Simulation summary

formula  symmetry  system  experimental value  functional  remark  result
C2 Mo1 Nb1  P-6  -  -  GGA-PBEsol  -  ΔE relative to the P-62m configuration 1.023 meV/atom
Fe1 In3 Ir4  P4/mmm  -  -  r²SCAN-L  -  cell volume per atom 16 Å3/atom
C1 Cs1 F1 O3 Sr1  P-6m2  -  -  TASK  -  m$_{e}$* 1.43 m0
S4 V1 W1  C2/m  -  -  rVV10  -  ΔH$_{f}$ -0.9 eV per atom
C1 Te2  Pbcn  (001)-plane biaxial strain: +1.2%  -  rVV10  doubtful  m$_{e}$* 0.64 m0
C$_{16}$H$_{6}$Cl$_{2}$N$_{4}$  P2$_{1}$/c  external pressure of 2 GPa  C16H6Cl2N4 (P21/c) at ambient pressure: volume 11.69 Å³/atom (296 K, diffraction)  r²SCAN+D3(BJ)  -  cell volume per atom 10 Å3/atom
Zr2PtS6  P-3m1  -  -  revTPSS  -  m$_{e}$* 0.60 m0
Ru2B3  P63/mmc  +2% biaxial strain in the (11-20) plane, other dimensions held  -  r²SCAN  -  average nearest-neighbor distance 2.076 Å; smallest first-neighbour distance of ruthenium 2.210 Å; distance from Ru to its farthest first-shell neighbor 2.233 Å